{"compound": "monoclinic Rb2KTlI4", "space_group": "P2/m", "method": "DD-RSH-CAM", "calculated maximum gap around the Fermi energy [eV]": 5.505, "calculated occupied-unoccupied gap [eV]": 5.505}
{"compound": "tetragonal Ti3Ag", "space_group": "P4/nmm", "system": "Au incorporated on the Ag sublattice, 1 of 8 replaced", "method": "OFR2", "remark": "doubtful: it includes the strain energy of another functional's geometry", "substitution energy E_sub [eV]": -0.69}
{"compound": "monoclinic Sr2ZrTiO6", "space_group": "C2/m", "system": "neutral Ti on the Sr site, periodic cell with 30 atoms", "method": "HSE06 hybrid DFT", "calculated maximum gap around the Fermi energy [eV]": 2.041, "calculated occupied-unoccupied gap [eV]": 1.049, "net magnetic moment of the simulation cell (spin only) [μ_B]": 2, "largest atomic spin magnetic moment [μ_B]": 0.797}
{"compound": "orthorhombic Cd2Hg2SeTe3", "space_group": "Pmm2", "method": "HSE06 hybrid DFT", "calculated maximum gap around the Fermi energy [eV]": 0.545, "calculated occupied-unoccupied gap [eV]": 0.545}
{"compound": "monoclinic Ta3TiP4", "space_group": "C2", "method": "r2SCAN meta-GGA", "N(E) within ~0.4 eV of E_F [states/eV per atom]": 0.458, "excess enthalpy over a mechanical mixture of I41md TiP and I41md TaP [meV/atom]": 8.612}
{"compound": "orthorhombic Mn5Ge", "space_group": "Cmmm", "method": "DFT (PBEsol)", "remark": "doubtful", "calculated band-gap energy [eV]": 0.00}
{"compound": "PbSnS2", "system": "(10-10) slab, t_film ≈ 8 Å, surface ∥ parent {211}_cubic, outermost Pb → Hg", "method": "HSE06 hybrid DFT", "VBM depth below vacuum [eV]": 4.80}
{"compound": "cubic LiPd2", "space_group": "Fd-3m", "system": "neutral Li monovacancy, 24-atom supercell, Li-rich conditions", "method": "LAK", "remark": "doubtful: it includes the strain energy of another functional's geometry", "defect formation enthalpy ΔH_f [eV]": 1.89}
{"compound": "monoclinic HfVO4", "space_group": "P2/c", "system": "(010) face, d_slab = 5.1 Å", "method": "r2SCAN meta-GGA", "VBM depth below vacuum [eV]": 5.63}
{"compound": "trigonal NaSrCuF6", "space_group": "P312", "system": "neutral Ar interstitial defect, periodic cell with 27 atoms", "method": "PBEsol+DMFT", "long-time d-shell moment in the paramagnet (maximum over sites) [μ_B]": 1.803, "maximum short-time (τ = 0) d-shell moment [μ_B]": 1.849}
{"compound": "famatinite Cu3SbS4", "system": "Ta incorporated on the Sb sublattice, 1 of 4 replaced", "method": "r2SCAN+SOC", "N(E) within ~0.4 eV of E_F [states/eV per atom]": 0.231}
{"compound": "rhombohedral CaZnSbH", "space_group": "R3m", "system": "(11-20) face, d_slab = 8.6 Å", "method": "r2SCAN meta-GGA", "electron affinity (EA) [eV]": 2.92}
{"compound": "orthorhombic FePtCu", "space_group": "Imm2", "method": "LDA (VWN)", "N(E) within ~0.2 eV of E_F [states/eV per atom]": 0.637, "⟨v_F⟩ [10⁵ m/s]": 4.130, "spin polarization near the Fermi level [%]": -47.47, "largest atomic spin magnetic moment [μ_B]": 2.858}
{"compound": "cubic Mn2CoAl", "space_group": "F-43m", "system": "Ge incorporated on the Mn sublattice (next to 4 Co and 4 Mn), 1 of 16 replaced", "method": "r2SCAN meta-GGA", "unit-cell parameter a [Å]": 5.917, "avg. dopant–NN distance (8 neighbors) [Å]": 2.480, "relative variation of the volume per atom [%]": 0.546}
{"compound": "FeAlF6", "space_group": "R-3", "system": "neutral Fe-on-Al antisite, 32-atom cell, from the pure elements", "method": "DFT (PBEsol)", "defect formation enthalpy ΔH_f [eV]": 6.07}
{"compound": "Fe5Ni7", "space_group": "C2/m", "method": "EAM (force field)", "remark": "without LO-TO splitting", "highest optical phonon frequency at Γ [cm^-1]": 309}
{"compound": "triclinic MgCu2Zn10", "space_group": "P-1", "system": "neutral Mg on the Cu site, periodic cell with 26 atoms", "method": "DFT (PBEsol)", "N(E) within ~0.4 eV of E_F [states/eV per atom]": 0.307}
{"compound": "tetragonal HfNb2Al2", "space_group": "P4/mbm", "system": "Hg incorporated on the Al sublattice, 1 of 12 replaced", "method": "r2SCAN meta-GGA", "unit-cell parameter a [Å]": 7.211, "unit-cell parameter c [Å]": 3.467, "avg. dopant–NN distance (9 neighbors) [Å]": 2.820, "relative variation of the volume per atom [%]": 1.069}
{"compound": "TiSi2-type RuAl2", "system": "Na incorporated on the Al sublattice, 1 of 32 replaced", "method": "HSE06 hybrid DFT", "calculated maximum gap around the Fermi energy [eV]": 0.430, "calculated occupied-unoccupied gap [eV]": 0.000, "experimental value": "undoped RuAl2 (Fddd): band gap 0.3 eV (polycrystal, 95% dense, Arrhenius fit of resistivity above 500 K)"}
{"compound": "trigonal Hf3TiC2S2", "space_group": "P3m1", "method": "HSE12", "N(E) within ~0.4 eV of E_F [states/eV per atom]": 0.173}
{"compound": "orthorhombic TiTaNi2Al3Si", "space_group": "Pmm2", "method": "DFT (PBEsol)", "ΔE_f [eV/atom]": -0.37}
{"compound": "tetragonal Mo4AlS8", "space_group": "I-4m2", "system": "(001) face, d_slab = 4.8 Å", "method": "HSE06 hybrid DFT", "remark": "doubtful: it includes the strain energy of another functional's geometry", "surface formation energy [J/m^2]": 0.44}
{"compound": "tetragonal MnGaGe", "space_group": "P4/nmm", "system": "Rh incorporated on the Mn sublattice, 1 of 8 replaced", "method": "PET-OMat-S (machine-learned potential)", "substitution energy E_sub [eV]": -0.59}
{"compound": "tetragonal FePt4", "space_group": "I4/m", "system": "(110) face, d_slab = 13.0 Å", "method": "HISS", "calculated band-gap energy [eV]": 0.00}
{"compound": "tetragonal Ta5W4", "space_group": "I4/mmm", "system": "(110) face, d_slab = 20.5 Å", "method": "r2SCAN meta-GGA", "workfunction [eV]": 4.90}
{"compound": "orthorhombic CrSbS3", "space_group": "Pnma", "system": "(001) face, d_slab = 12.5 Å", "method": "DFT (PBEsol)", "largest atomic spin magnetic moment [μ_B]": 2.769}
{"compound": "hexagonal VNbCSn", "space_group": "P-6m2", "method": "r2SCAN meta-GGA", "N(E) within ~0.4 eV of E_F [states/eV per atom]": 0.624}
{"compound": "Ti2Ag", "space_group": "I4/mmm", "system": "Zn substituting for Ti, 1 in 18", "method": "DFT (PBEsol)", "N(E) within ~0.4 eV of E_F [states/eV per atom]": 0.773}
{"compound": "tetragonal LaFeIrSi2", "space_group": "I-4m2", "system": "(100) face, d_slab = 12.2 Å", "method": "DFT (PBEsol)", "surface formation energy [J/m^2]": 2.04}
{"compound": "tetragonal Hf3Mn2Ir", "space_group": "P4/mmm", "system": "(101) face, d_slab = 12.0 Å", "method": "r2SCAN meta-GGA", "remark": "doubtful: it includes the strain energy of another functional's geometry", "surface formation energy [J/m^2]": 1.87}
{"compound": "rhombohedral TaS2", "space_group": "R-3m", "method": "rev-vdW-DF2", "N(E) within ~0.4 eV of E_F [states/eV per atom]": 0.473}
{"compound": "tetragonal KAuTe2", "space_group": "P4/mbm", "system": "(100) face, d_slab = 8.0 Å", "method": "DFT-LDA", "VBM depth below vacuum [eV]": 5.49}